DFT results

Crystal; Symmetry; System; Functional; Remark; Valence band maximum below the vacuum level [eV]; measured
monoclinic Tb2CoGeO6; P2_1/c, monoclinic; (112)-oriented surface; r²SCAN+rVV10; 4f levels left out; 5.12; -
rhombohedral TlNdO3; R-3, rhombohedral; (0001)-oriented surface; r²SCAN+rVV10; 4f levels left out; 6.32; -
orthorhombic hafnium titanate (HfTiO4); Pca2_1, orthorhombic; (100)-oriented surface; DFT-r2SCAN; -; 7.60; -
monoclinic Hg2As3P; P2_1, monoclinic; (102)-oriented surface; DFT-r2SCAN; -; 4.86; -
monoclinic tin monoselenide (SnSe); P2_1/m, monoclinic; (100)-oriented surface; DFT-r2SCAN; -; 4.50; SnSe (orthorhombic (GeS-type, Pnma)): ionisation energy 4.92 eV ((100) face, XPS secondary cut-off)
PbSb2O6-type calcium metaantimonate; P-31m, trigonal; (0001)-oriented surface; DFT-r2SCAN; -; 5.69; -
Cu2Pa4O11; C2/c; (10-1) surface; r²SCAN+U; -; 5.00; -
monoclinic Ge(TeO3)2; P2_1/c, monoclinic; (011)-oriented surface; r²SCAN+rVV10; -; 6.75; -
GaTeCl; Pnnm; (010) surface; r²SCAN+rVV10; -; 6.78; -
orthorhombic PtWO4; Pnma, orthorhombic; (001)-oriented surface; r²SCAN+U; -; 6.27; -
monoclinic PdSiS3; C2/m, monoclinic; (001)-oriented surface; r²SCAN+rVV10; -; 6.21; -
triclinic RuN3Cl2; P-1, triclinic; (001)-oriented surface; r²SCAN+rVV10; -; 6.32; -
rhombohedral KSbTe2; R-3m, rhombohedral; (10-14)-oriented surface; r²SCAN+rVV10; -; 4.53; -
tetragonal silicon disulfide (SiS2); P-4m2, tetragonal; (001)-oriented surface; r²SCAN+rVV10; -; 5.87; -
monoclinic Sr3Al2P4; C2/c, monoclinic; (101)-oriented surface; r²SCAN+rVV10; -; 3.90; -
GaAl3N4; Pmn21; (010) surface; DFT-r2SCAN; -; 5.89; -